Simulation summary

Task: estimate the optB88-vdW result for BiO2 in P42/mnm, tetragonal (initially in the rutile phase).
Answer: electronic density of states near the Fermi level (within about 0.4 eV) 0.386 states/eV per atom

Q: What does DFT-PBEsol give for Mn2NiMg3 in P4/mmm, tetragonal?
A: The V/N is 15.3 Å3/atom.

As measured, unstrained BaMn2Ge2 (I4/mmm) has an ordered moment of 3.6 μB (for Mn, 2 K, neutron diffraction).
Q: What does DFT-PBEsol give for BaMn2Ge2 in I4/mmm, tetragonal (-1% (001) biaxial strain)?
A: The electronic density of states near the Fermi level (within about 0.2 eV) is 0.606 states/eV per atom, the spin polarization near E_F is -45.63 %, the largest single-site spin moment (m_max) is 2.288 μ_B, the magnetocrystalline anisotropy energy E_MCA (positive favors an easy axis) is 0.300 meV atom⁻¹, the volumetric magnetocrystalline anisotropy K_mc (positive for easy axis, negative for easy plane) is 2.393 MJ/m³ and the orbital contribution to the magnetic moment of the most magnetic element is 0.028 μ_B.

Q: What does optB88-vdW give for Hf4ZrN4 in I4/m, tetragonal (-1.5% (001) biaxial strain) (remark: doubtful: the average over energy may be far from the value at the Fermi level itself, and can even change the other way)?
A: The electronic density of states near the Fermi level (within about 0.2 eV) is 0.433 states/eV per atom.

Q: What does rVV10 give for Mn8Te3Se5 in Cm, monoclinic (remark: not the ground state)?
A: The mean first-shell distance at the Mn site is 2.555 Å.

Task: estimate the DFT (r2SCAN) result for Fe2Co3Pt4 in C2/m, monoclinic.
Answer: V/N 13.4 Å3/atom

Task: estimate the HSE06@PBE result for Sn2S3Se in P3m1, trigonal (+1% (0001) biaxial strain).
Answer: calculated band gap E_g 1.46 eV

Q: What does MACE-MPA-0+D3(BJ) (machine-learned potential) give for Li3NbS2Se2 in Cc, monoclinic (53% unlike-species pairs, Cc ordering)?
A: The V/N is 27.4 Å3/atom.

Q: What does HSE06+D3 give for O1-NiO2 ([11-20], [1-100] shear strain component = +1.12%)?
A: The calculated minimum direct band gap is 2.821 eV, the E_strain is 0.625 meV atom⁻¹ and the shear stress τ is 1.768 GPa.

Task: estimate the DFT-PBEsol result for YFeNi4 in F-43m, cubic.
Answer: electronic density of states near the Fermi level (within about 0.2 eV) 1.168 states/eV per atom, spin polarization near E_F -73.50 % and largest single-site spin moment (m_max) 3.004 μ_B

Task: estimate the PET-OMat-S (machine-learned potential) result for KGaBiH in P3m1, trigonal.
Answer: bulk modulus 20 GPa

Q: What does DFT (r2SCAN) give for LiH3N3C3S3Cl in R3m, rhombohedral?
A: The hole effective mass m_h* harmonically averaged over directions is 1.059 m₀.